Crystal, Symmetry, Case, measured, Theory, Remark, Result
wurtzite AlN alloyed with Sc at 50% of the cation sites, -, "(0001) film at -2% biaxial strain, one quasi-random Al24Sc24N48 cell", -, DFT-r2SCAN, not checked against measurements, a-axis length 3.309 Å; lattice constant c 5.067 Å
polar Pca2₁ HfO₂ containing Sc on 12.5% of cation sites together with compensating O-site vacancies on 3.12% of O sites, -, "(111) film at +2% biaxial strain, one quasi-random Hf28Sc4O62 cell", -, DFT-r2SCAN, not checked against measurements, a-axis length 5.261 Å; b-axis lattice constant 5.072 Å; lattice constant c 5.109 Å
TiO₂ (rutile), -, "(001) film clamped to the lattice of IrO2, space group P42/mnm, the ideal rutile cell's axes a ≤ b", -, DFT (LDA), not checked against measurements, unit-cell dimension a 4.440 Å; b-axis length 4.440 Å; lattice parameter c 2.972 Å; formula unit volume Vfu 29.29 Å3
polar orthorhombic (Pca21) ZrO₂ with Ti on 6.25% of the cation sites, -, "(111) film at +3% biaxial strain, one quasi-random Zr30Ti2O64 cell", -, r2SCAN+rVV10, not checked against measurements; the polar phase is strongly distorted, a-axis length 5.349 Å; b-axis lattice constant 5.102 Å; lattice constant c 5.106 Å
rock-salt MgO with 3 Be for Mg in 16 formula units, -, "one quasi-random cell, stress-free, space group P1, pseudocubic axes a ≤ b ≤ c", -, DFT (LDA), not checked against measurements, unit-cell dimension a 4.114 Å; b-axis length 4.123 Å; lattice parameter c 4.145 Å; formula unit volume Vfu 17.58 Å3; max. cell-angle deviation from 90° 0.4 °
wurtzite AlN with In on 8.33% of the cation sites and La on 8.33% of the cation sites, -, "stress-free, one quasi-random Al40In4La4N48 cell", -, DFT (LDA), not checked against measurements, a-axis length 3.190 Å; lattice constant c 5.105 Å
Zr-doped wurtzite AlN with Zr on 6.25% of cation sites and charge-compensating vacancies on 2.08% of cation sites, -, "stress-free, one quasi-random Al44Zr3N48 cell", -, DFT-PBEsol, not checked against measurements, a-axis length 3.158 Å; lattice constant c 4.960 Å
perovskite SrTiO₃:Hf (1 Hf_Ti per 4 f.u.), -, "(111) film at -2% biaxial strain, space group P1, pseudocubic axes a ≤ b ≤ c", -, DFT-PBEsol, not checked against measurements; for one orientation of the dopants, unit-cell dimension a 3.890 Å; b-axis length 3.903 Å; lattice parameter c 3.931 Å; formula unit volume Vfu 59.63 Å3; mean octahedron–anion–octahedron bond angle 165.7 °; max. cell-angle deviation from 90° 1.6 °
polar orthorhombic (Pca21) HfO2 with Te on 12.5% of the cation sites, -, "stress-free, one quasi-random Hf28Te4O64 cell", -, DFT-r2SCAN, not checked against measurements, a-axis length 5.305 Å; b-axis lattice constant 5.065 Å; lattice constant c 5.075 Å
layered hexagonal (held flat) GaN with Ca on 25% of the cation sites and Zr on 25% of the cation sites, -, "stress-free, one quasi-random Ga24Ca12Zr12N48 cell", -, r2SCAN+rVV10, not checked against measurements, a-axis length 3.608 Å; lattice constant c 4.704 Å
polar Pca2₁ Hf₀.₅Zr₀.₅O₂ containing Ca on 6.25% of cation sites together with compensating O-site vacancies on 3.12% of O sites, -, "(001) film at 0% biaxial strain, one quasi-random Hf15Zr15Ca2O62 cell", -, DFT-PBEsol, not checked against measurements, a-axis length 5.249 Å; b-axis lattice constant 5.039 Å; lattice constant c 5.097 Å
La₃Ni₄Si₄, "Immm, no. 71", axes a < b < c, "a = 4.13, b = 4.176, c = 23.578 Å (X-ray diffraction, on the paper's own axes)", DFT-r2SCAN, -, unit cell dimension a 4.103 Å; cell length b 4.213 Å; lattice parameter c 23.514 Å
D022 TaNi₃, "I4/mmm, no. 139", -, "a = 3.627, c = 7.455 Å (diffraction)", DFT-r2SCAN, -, unit cell dimension a 3.5992 Å; lattice parameter c 7.4149 Å
zinc blende Al0.75Sc0.25N with Mg on 2.08% of the cation sites and O on 2.08% of the anion sites, -, "stress-free, one quasi-random Al35Sc12MgN47O cell", -, DFT-PBEsol, not checked against measurements, a-axis length 4.499 Å
polar orthorhombic (space group No. 29) Hf₀.₅Zr₀.₅O₂ co-substituted with La (3.12% of cation sites) and Sc (3.12% of cation sites) plus compensating O-site vacancies (1.56% of O sites), -, "stress-free, one quasi-random Hf15Zr15LaScO63 cell", -, DFT-PBEsol, not checked against measurements, a-axis length 5.249 Å; b-axis lattice constant 5.041 Å; lattice constant c 5.079 Å
"wurtzite AlN alloyed with Ca and Zr at 16.7% and 16.7% of the cation sites, respectively", -, "(0001) film at +2% biaxial strain, one quasi-random Al32Ca8Zr8N48 cell", -, r2SCAN+rVV10, not checked against measurements, a-axis length 3.372 Å; lattice constant c 5.035 Å